RPBE predicts that CaHfCd4Sb4 (space group P2/m) has a formation energy per atom of -0.17 eV/atom.
r2SCAN predicts that Ta2Nb3VN6 (space group P3m1) (P3m1 order with 0% unlike pairs) has a formation energy per atom of -1.34 eV/atom.
optB88-vdW gives ordered ZrGe0.75Sn0.25 (space group P3m1) a formation energy per atom of -0.03 eV/atom.
PBEsol gives ordered Ta0.5Nb0.5Sb (space group P1) (P1 order) a formation energy per atom of -0.11 eV/atom.
PBEsol predicts that CoCu2Al (space group Immm) has a formation energy per atom of -0.14 eV/atom.
r2SCAN predicts that EuVSe4 (space group I41/amd) (remark: doubtful: it includes the strain energy of another functional's geometry) has a formation energy per atom of -1.08 eV/atom.
PBE predicts that ZrNbTa2Si4 (space group Pmmm) (remark: doubtful: it includes the strain energy of another functional's geometry) has a formation energy per atom of -0.32 eV/atom.
BLYP predicts that WNbCrN3 (space group R32) (remark: doubtful: it includes the strain energy of another functional's geometry) has a formation energy per atom of -0.68 eV/atom.
optB88-vdW gives TaTi3Zn2Si2 (space group Cmcm) (remark: doubtful: it includes the strain energy of another functional's geometry) a formation energy per atom of -0.30 eV/atom.
PET-OMat-S (machine-learned potential) predicts that InTe (space group P63/mmc) has a formation energy per atom of -0.28 eV/atom. Experimentally, InTe (I4/mcm) has a formation enthalpy of -71.2 kJ/mol (298.15 K, direct synthesis in a calorimetric bomb).
SCAN predicts that In2Sn5 (space group C2/m) (remark: doubtful: it includes the strain energy of another functional's geometry) has a formation energy per atom of 0.12 eV/atom.
MS2 gives Sr2CuWO6 (space group Fm-3m) (remark: doubtful: it includes the strain energy of another functional's geometry) a formation energy per atom of -2.26 eV/atom.
PBEsol gives Zn2HfSnO6 (space group R3) a formation energy per atom of -2.18 eV/atom.
PBE predicts that cubic perovskite BaTiO3 has a formation energy per atom of -3.06 eV/atom. In experiments on BaTiO3 (P4mm), the formation enthalpy is -1659.8 kJ/mol, or -3.4405 eV/atom (298 K).
rev-vdW-DF2 predicts that VAsI (space group P-6m2) has a formation energy per atom of -0.21 eV/atom.
PET-OMat-S (machine-learned potential) gives Co5Zn8 (space group I-43m) a formation energy per atom of -0.01 eV/atom.
PET-MAD-S 1.6 (machine-learned potential) gives In4GaAlP6 (space group P3m1) a formation energy per atom of -0.42 eV/atom.
PBEsol predicts that Bi2GaInO6 (space group P-6m2) has a formation energy per atom of -1.47 eV/atom.
PBEsol gives NaW3O9 (space group P6/mmm) a formation energy per atom of -2.33 eV/atom.
LDA gives Ta2NbC3 (space group P-3m1) a formation energy per atom of -0.66 eV/atom.
TPSS gives RuCo3Si4 (space group R3) (remark: doubtful: it includes the strain energy of another functional's geometry) a formation energy per atom of -0.64 eV/atom.
PBEsol predicts that MnRh3B2C2 (space group P-6m2) (remark: doubtful: it includes the strain energy of another functional's geometry) has a formation energy per atom of 0.03 eV/atom.
PBEsol predicts that In5Al2P5Sb2 (space group R3m) has a formation energy per atom of -0.18 eV/atom.
PBE+D3 predicts that BeCd2Te3 (space group P3m1) has a formation energy per atom of -0.31 eV/atom.
PET-OMat-S (machine-learned potential) gives K2LiScCl6 (space group Fm-3m) a formation energy per atom of -2.19 eV/atom.
PBE gives TiNbN2 (space group C2/m) (remark: doubtful: it includes the strain energy of another functional's geometry) a formation energy per atom of -1.35 eV/atom.
PBE gives Sr2TiNbO6 (space group I4/m) a formation energy per atom of -3.04 eV/atom.
r2SCAN predicts that PbVGe2 (space group P3m1) (remark: doubtful: it includes the strain energy of another functional's geometry) has a formation energy per atom of 0.24 eV/atom.
PET-OMat-S (machine-learned potential) predicts that YInAlN3 (space group P3m1) has a formation energy per atom of -0.76 eV/atom.
PBEsol predicts that Ti3CN2 (space group Cmmm) has a formation energy per atom of -1.60 eV/atom.
LDA predicts that Ti3TaSi2Ge2 (space group Pmmm) has a formation energy per atom of -0.47 eV/atom.
PBEsol predicts that Li2ZrWO6 (space group R3) has a formation energy per atom of -2.64 eV/atom.